| Compound | Symmetry | Case | Method | Volume per atom [Å3/atom] | lab value |
|---|---|---|---|---|---|
| Ca2MgS3 | C2/m | - | r²SCAN | 21.2 | - |
| RuIrO3(TeO3) | P21 | - | r²SCAN+rVV10 | 12.1 | - |
| CuZnGaS3 | P21 | - | r²SCAN | 18.9 | - |
| CrTi3Se6S2 | P-3m1 | - | r²SCAN+rVV10 | 20.7 | - |
| Nb5CuB3 | P4/mbm | - | r²SCAN | 13.0 | - |
| Ta2Ir5Si | I4/mmm | - | r²SCAN | 14.9 | - |
| Li5Cd2In2Bi5 | C2/m | - | r²SCAN+rVV10 | 27.9 | - |
| LiAgF4 | Pbcm | - | r²SCAN | 11.9 | - |
| K3CaY3Te7 | R3m | - | r²SCAN+rVV10 | 34.9 | - |
| TmSc3O6 | R3 | - | r²SCAN | 12.4 | - |
| PmP2O6Br | P21/c | - | r²SCAN+rVV10 | 16.1 | - |
| MnRu | P-6m2 | - | r²SCAN | 13.6 | - |
| TiRu3O6 | P-1 | - | r²SCAN+U | 10.8 | - |
| MgOsH8 | I-4 | - | r²SCAN | 7.8 | - |
| CoZn2In | Pmmm | - | r²SCAN | 17.3 | - |
| SrTa3Au | Pmma | - | r²SCAN | 23.0 | - |
| Ba3YWAs5 | P-1 | - | r²SCAN | 31.4 | - |
| Li2FeP4O12 | Pnma | - | HSE06 | 11.9 | - |
| NiFe2O4 | C2/m | - | r²SCAN+U | 10.3 | - |
| K4BN2Cl | Pm | no spin | r²SCAN | 23.6 | - |
| Rh2Si2Se | P21/c | - | r²SCAN+rVV10 | 17.0 | - |
| Cu3(BO3)2 | P21/c | - | r²SCAN+U | 9.4 | Cu3(BO3)2 (P-1): volume 10.25 Å³/atom (diffraction) |
| CoSiO4 | I-4 | - | r²SCAN | 17.1 | - |
| Ba3Zn2O5 | C2/m | - | r²SCAN | 17.8 | - |
| Ti2SnO6 | Pbcn | - | r²SCAN+rVV10 | 10.7 | - |
| CoAlB3O7(OH) | P-43m | - | r²SCAN | 7.1 | - |
| NaBaTaReO6 | P4/nmm | - | HSE06 | 12.7 | - |
| Mg3TeO6 | R3 | - | r²SCAN+rVV10 | 10.5 | - |
| ZnMo2O5 | P3m1 | - | r²SCAN | 11.0 | - |
| TiNb2O4 | Amm2 | - | r²SCAN+U | 12.0 | - |
| Sr2Ag2O3 | Pmmn | - | r²SCAN | 16.1 | - |
| NaZnBi6 | P3m1 | - | r²SCAN | 32.3 | - |